GeSiC2 (P3m1), +2% biaxial strain in the (0001) plane, other dimensions held | DFT-HSE06 | calculated band gap 2.73 eV
Ga5InN6 (Cm) | DFT-r2SCAN | calculated band gap 1.64 eV
ordered Hg0.5Cd0.5S0.5Te0.5 (R3m) | DFT (LDA) | calculated band gap 0.00 eV
calcite-type iron(III) borate (R-3c) | AM05 (remark: not the ground state) | calculated band gap 0.00 eV
Ge2Bi2Te5 (R3m) | rev-vdW-DF2 | calculated band gap 0.21 eV
PbSnOBr2 (Immm) | HSE06@PBE | calculated band gap 2.23 eV
FeSi-type RuGe, pressurized to 8 GPa | DFT-PBE | calculated band gap 0.15 eV; vs observed: RuGe (B20 cubic, P213) at ambient pressure: band gap 0.15 eV (ceramic, electrical resistivity)
ordered Mg0.25Hg0.5Zn0.25O (Pmmm) | DFT-PBE | calculated band gap 0.00 eV